Simulation summary

With r²SCANh, we obtain for TlPbGaCl6 [P3, #143] a theoretical lowest direct bandgap of 4.516 eV.
Calculations on PdCu2Al [F-43m] with PBEsol yield an orientation-averaged ρλ product of 7.050 10⁻¹⁶ Ω m².
Calculations on Si4GeC3 [P-43m, #215] (biaxially strained by +1.6% in the (001) plane) with LDA yield a density of electronic states g(E) within roughly 0.2 eV on either side of the Fermi level of 0.132 states/eV per atom.
Calculations on Rh5Pt [Cmmm] with r²SCAN+rVV10 yield an atomic volume of 13.8 A^3/atom.
Calculations on MoWO5 [I4mm, #107] with PET-OMat-S (machine-learned potential) yield a min. optical phonon freq. at Γ (imag. as negative) of -57.05 1/cm.
Calculations on Ca2SnGeTe4 [P2/m, #10] with HSE06 (remark: without LO-TO splitting) yield a maximum zone-center phonon frequency (no LO-TO splitting) of 193 1/cm.
Calculations on MgYAu2Cd2 [P-3m1, #164] (biaxially strained by +1.5% in the (0001) plane) with r²SCAN+rVV10 yield an atomic volume of 21.2 A^3/atom.
Calculations on Mo2RhCu [Pmmm, #47] (lattice parameters set to Mo2RhPt values) with rSCAN yield a density of electronic states g(E) within roughly 0.2 eV on either side of the Fermi level of 0.666 states/eV per atom and an average electron speed at the Fermi level of 4.572 10⁵ m/s.
With r2SCAN, we obtain for ZrVNi2Ge4 [P4mm, #99] (lattice parameters set to ZrTiNi2Ge4 values) a magnetization M of 0.23 μB per atom.
With r2SCAN, we obtain for InAl3P3As [P3m1, #156] a theoretical electronic band gap of 1.77 eV.
With PBEsol, we obtain for InAl3As2Sb2 [R3m, #160] (biaxially strained by -1.5% in the (0001) plane) a strain energy of 4.787 meV per atom and an average in-plane stress (tensile positive) of -1.912 GPa.
With HISS, we obtain for La2IrGaSb [P4/mmm, #123] (lattice parameters set to La2CoGaSb values) a density of electronic states g(E) within roughly 0.2 eV on either side of the Fermi level of 0.382 states/eV per atom.
With PBEsol, we obtain for Zn2SeS [P-4m2, #115] ((4,4) superlattice) an atomic volume of 20.7 A^3/atom.
With PBEsol, we obtain for MoZn8 [I4/mmm, #139] a min. optical phonon freq. at Γ (imag. as negative) of 87.53 1/cm.
With PBEsol, we obtain for tetragonal LaVO4 [I41/amd] an incompressibility of 116 GPa. Experimentally, LaVO4 (I41/amd) has a bulk modulus of 93 GPa (nanostructure, high-pressure XRD).
With r2SCAN, we obtain for ZrTi3N2 [Imma, #74] (under 2 GPa) a lattice parameter a of 6.176 Å, a cell parameter along the b axis of 6.974 Å, a lattice parameter c of 7.317 Å, a density of 5.540 g/cm³, an average nearest-neighbor distance of 2.098 Å and a shortest Zr nearest-neighbour distance of 2.179 Å.